According to PBE+D3(BJ), VSeTe [P-3m1, no. 164] (P-3m1 chemical order, 25% hetero-pairs) has a volume per atom of 21.7 A^3/atom.

At the r²SCAN level, ordered Cd1.5Zn1.5As2 [P-42m, no. 111] shows a volume per atom of 23.0 A^3/atom.

According to MS2, Sr2TiHfO6 [P4/mmm] has a volume per atom of 12.9 A^3/atom.

According to PBE+D3, Cd3HgSe2Te2 [Pmm2, no. 25] has a volume per atom of 32.3 A^3/atom.

According to CHGNet 0.3.0 (machine-learned potential), the tantalum vanadium oxide TaVO5 [Cmmm, no. 65] (1.5 GPa) has a volume per atom of 17.5 A^3/atom. As measured, TaVO5 (Pnma) at ambient pressure has a volume of 16.19 Å³/atom (diffraction).

According to GFN1-xTB (tight binding), ordered Sn0.25Si0.25Ge0.5 [R3m, no. 160] (under biaxial strain of -0.8% in the (0001) plane) has a volume per atom of 25.3 A^3/atom.

At the PET-MAD-S 1.6 (machine-learned potential) level, TaSiC2 [P3m1] shows a volume per atom of 12.2 A^3/atom.

At the GGA-PBE level, Al5P2As3 [R3m] (+1% biaxial strain in the (0001) plane) shows a volume per atom of 22.8 A^3/atom.

At the PET-OMat-S (machine-learned potential) level, L12 Fe3Ge (-1% axial strain in the [110] direction) shows a volume per atom of 11.9 A^3/atom. Experiment gives unstrained Fe3Ge (P63/mmc) a volume of 12.21 Å³/atom (diffraction).

According to PBE+U, Rb2Bi2Co2O7 [C2/m] has a volume per atom of 20.7 A^3/atom.

According to MACE-MPA-0 (machine-learned potential), AlNO4 [P21, no. 4] has a volume per atom of 11.7 A^3/atom.

According to GGA-PBEsol, LiSb2 [Cmcm] (-0.75% biaxial strain in the (100) plane) has a volume per atom of 23.5 A^3/atom.

At the PBE+D4 level, Ga2PN [P-4m2, no. 115] (4 GPa) shows a volume per atom of 15.1 A^3/atom.

At the DFT-LDA level, Cu2Nb3S6Te [Amm2, no. 38] shows a volume per atom of 17.8 A^3/atom.

According to MACE-MPA-0 (machine-learned potential), InBP2 [P3m1] has a volume per atom of 18.3 A^3/atom.

According to PET-OMat-S+D3(BJ) (machine-learned potential), wurtzite boron phosphide [P63mc, no. 186] (under biaxial strain of -2% in the (0001) plane) has a volume per atom of 11.0 A^3/atom. Experiment gives unstrained BP (F-43m) a volume of 11.68 Å³/atom (diffraction).

At the PET-OMat-S (machine-learned potential) level, intermetallic TiFe3Co2 [Cmmm, no. 65] (under biaxial strain of -2% in the (010) plane) shows a volume per atom of 11.7 A^3/atom.

According to PBE+D3(BJ), AlB7P8 [P-6m2, no. 187] (6 GPa) has a volume per atom of 14.1 A^3/atom.

At the MACE-MPA-0 (machine-learned potential) level, zinc-blende CuCl [F-43m] (+2% uniaxial strain along [001]) shows a volume per atom of 20.1 A^3/atom. In experiments on unstrained CuCl (F-43m), the volume is 19.90 Å³/atom (diffraction).

At the PET-OMat-S (machine-learned potential) level, Mn2SeTe [P-6m2] (-0.5% biaxial strain in the (11-20) plane) shows a volume per atom of 21.1 A^3/atom.

At the optB88-vdW level, Ta3W3N4 [P4mm] shows a volume per atom of 11.8 A^3/atom.

At the GGA-PBEsol level, the zirconium titanium nitride ZrTi2N3 [I4/mmm, no. 139] shows a volume per atom of 10.3 A^3/atom.

At the PBE+D3(BJ) level, WMoSe2Te2 [P3m1, no. 156] (4.5 GPa) shows a volume per atom of 20.4 A^3/atom.

According to SevenNet-l3i5 (machine-learned potential), the ruthenium cobalt nickel silicide RuCo2NiSi8 [P4/mmm, no. 123] (4 GPa) has a volume per atom of 13.2 A^3/atom.

At the GGA-PBE level, the barium scandium zirconium oxide BaSc2ZrO6 [R32, no. 155] shows a volume per atom of 13.6 A^3/atom.

According to GGA-PBEsol, B1 hafnium nitride (under biaxial strain of +1.2% in the (111) plane) has a volume per atom of 11.6 A^3/atom. Experiment gives unstrained HfN (Fm-3m) a volume of 11.53 Å³/atom (diffraction).

At the MACE-MPA-0 (machine-learned potential) level, intermetallic Co3Ag2Cu [P3m1, no. 156] (under biaxial strain of +1.6% in the (0001) plane) shows a volume per atom of 14.0 A^3/atom.

According to DFT-LDA, rhombohedral antimony (under biaxial strain of +1.2% in the (0001) plane) has a volume per atom of 29.5 A^3/atom. When unstrained Sb (R-3m) is measured, the volume is 29.99 Å³/atom (78 K, diffraction).

According to GGA-PBE, TaIr3O8 [Cmmm] (-0.75% uniaxial strain along [001]) has a volume per atom of 11.3 A^3/atom.

According to GGA-PBE, the titanium tungsten niobium silicide TiW2NbSi4 [Pmm2, no. 25] has a volume per atom of 15.3 A^3/atom.

According to PET-OMat-S (machine-learned potential), the ruthenium molybdenum silicide RuMo3Si8 [Cmmm, no. 65] (+2% axial strain in the [010] direction) has a volume per atom of 15.5 A^3/atom.

At the PET-OMat-S (machine-learned potential) level, the zirconium platinum silicide ZrPtSi2 [Pmn21, no. 31] shows a volume per atom of 15.9 A^3/atom.